1. rubidium copper trifluoride (space group Pm-3m), using the RbFeF3 cell parameters: PET-OMat-S (machine-learned potential) isotropic shear modulus μ (Hill approximation) 25.08 GPa, VRH Young's modulus 64.19 GPa, elastic constant C11 71.78 GPa, elastic constant C12 36.93 GPa, elastic constant C44 32.02 GPa
2. dimagnesium plumbide (space group Fm-3m), ε_[001] = +3%, uniaxial: PET-OMat-S (machine-learned potential) E_strained − E_unstrained 3.517 meV/atom, applied uniaxial stress (σ > 0 for tension) 1.304 GPa
3. SrPbZr2O6 (space group Pmm2), under biaxial strain of +1.6% in the (010) plane: GGA-PBE (remark: doubtful) electron band mass 1.30 m₀
4. ordered PdCoGe0.5Si0.5 (space group P-6m2): GGA-PBEsol (remark: not the ground state) density 9.427 g/cm^3, mean NN distance 2.429 Å, unit-cell parameter a 4.113 Å, c-axis lattice parameter 5.187 Å, average of the 14 shortest interatomic distances from the Co site 2.690 Å
5. GeSSe (space group P3m1): PBE+D3(BJ) B0 40 GPa
6. W2CoAl5 (space group P4/mmm): GGA-PBEsol unit-cell parameter a 3.736 Å, c-axis lattice parameter 8.178 Å, density 8.169 g/cm^3, mean NN distance 2.642 Å, minimum distance from W to its nearest neighbors 2.642 Å, longest W bond length in the first coordination shell 2.842 Å
7. ordered Al0.5Ga0.5Sb (space group P4/mmm): r²SCAN DOS near EF (about ±0.2 eV) 0.521 states/eV per atom, mean Fermi velocity ⟨vF⟩ 8.545 10⁵ m/s
8. K4Cd2CS2 (space group P4/mmm), 2 GPa: revPBE DOS near EF (about ±0.2 eV) 0.495 states/eV per atom
9. NbNi9Zn2 (space group P4/mmm): rSCAN (remark: doubtful) DOS near EF (about ±0.4 eV) 0.654 states/eV per atom, spin polarization near the Fermi level -49.18 %
10. ZrWO5 (space group Pm), under biaxial strain of +2% in the (001) plane: PET-MAD-S 1.6 (machine-learned potential) average volume per atom 14.0 A^3/atom
11. TaVO5 (space group P21/m), under biaxial strain of +2% in the (100) plane: GGA-PBE E_strained − E_unstrained 12.16 meV/atom, average in-plane stress (tensile positive) 7.507 GPa
12. ordered Hf0.25Zr0.5Ti0.25O2 (space group I-4): HSE calculated smallest valence-to-conduction band gap at the same k-point 5.196 eV
13. CuGaAl (space group Fmmm), under biaxial strain of -1.5% in the (001) plane: GGA-PBEsol DOS near EF (about ±0.2 eV) 0.310 states/eV per atom, E_strained − E_unstrained 3.959 meV/atom, average in-plane stress (tensile positive) -2.762 GPa
14. GeO2 (space group I-4m2): rSCAN calculated smallest valence-to-conduction band gap at the same k-point 3.928 eV; vs experiment: GeO2 (rutile, P42/mnm): band gap = 4.68 eV (10 K, optical absorption)
15. BiGa2N3 (space group P3m1), using the InGa2N3 cell parameters: GGA-PBE mean NN distance 1.976 Å, average of the 4 shortest interatomic distances from the Bi site 2.278 Å
16. CuPdNiSn (space group F-43m), using the CuPdNiGa cell parameters: LDA net magnetization 0.00 μ_B/atom